Simulation summary

tetragonal GdVO4 in I41/amd by BLYP (remark: in its own antiferromagnetic order) → total magnetic moment per atom 0.00 μB/atom
CuAl2O4 spinel by r2SCAN+rVV10 (remark: in its own antiferromagnetic order) → total magnetic moment per atom 0.00 μB/atom
Ba2EuSbO6 in Fm-3m by PBE0 (remark: in its own antiferromagnetic order) → total magnetic moment per atom 0.00 μB/atom
A15 Ti3Ir by r2SCAN0 → total magnetic moment per atom 0.29 μB/atom
Co4Nb2O9 in P-3c1 by BLYP (remark: in its own antiferromagnetic order) → total magnetic moment per atom 0.00 μB/atom
GdNi in Cmcm by HSE06+D3 → total magnetic moment per atom 3.68 μB/atom; vs experiment: net moment 3.6 μB/atom
tetragonal Co2B in I4/mcm by AM05 → total magnetic moment per atom 0.59 μB/atom; vs experiment: saturation moment per atom 0.507 μB (Al2Cu type, bulk magnetic measurements)
spinel Fe2GeO4 by r2SCAN+rVV10 → total magnetic moment per atom 1.14 μB/atom
chalcopyrite AgFeSe2 in I-42d by r2SCAN0 (remark: in its own antiferromagnetic order) → total magnetic moment per atom 0.00 μB/atom
CdCl2-type NiCl2 by DFT-r2SCAN (remark: in its own antiferromagnetic order) → total magnetic moment per atom 0.00 μB/atom
hexagonal CsMnBr3 in P63/mmc by MS2 (remark: in its own antiferromagnetic order) → total magnetic moment per atom 0.00 μB/atom
L21 Co2MnGe by vdW-DF2 → total magnetic moment per atom 1.25 μB/atom; vs experiment: saturation moment per atom 1.278 μB (saturation magnetisation)
cubic CoSe2 by RPBE → total magnetic moment per atom 0.32 μB/atom
Ni3S2 in R32 by BEEF-vdW → total magnetic moment per atom 0.00 μB/atom
alpha-NiS in P63/mmc by LAK (remark: in its own antiferromagnetic order) → total magnetic moment per atom 0.00 μB/atom
V5Si3 in I4/mcm by DFT-r2SCAN → total magnetic moment per atom 0.00 μB/atom
Nb5Ge3 in I4/mcm by DFT-r2SCAN → total magnetic moment per atom 0.00 μB/atom
hexagonal Mn2Mo3O8 in P63mc by DFT-PBEsol → total magnetic moment per atom 0.00 μB/atom
C1b MnPtSn by HSE06+D3 (remark: D3 may have made this false) → total magnetic moment per atom 1.46 μB/atom; vs experiment: saturation moment per atom 1.14 μB (C1b)
monoclinic K2EuSiSe5 in P21/c by optB88-vdW (remark: in its own antiferromagnetic order) → total magnetic moment per atom 0.00 μB/atom
rock salt NbC by DFT (LDA) → total magnetic moment per atom 0.00 μB/atom
tetragonal Eu2ZnGe2OS6 in P-421m by B3LYP → total magnetic moment per atom 1.17 μB/atom
CdCl2-type CoCl2 in R-3m by MS2 → total magnetic moment per atom 1.00 μB/atom
Mn3Al2Si3O12 garnet by optB86b-vdW (remark: in its own antiferromagnetic order) → total magnetic moment per atom 0.00 μB/atom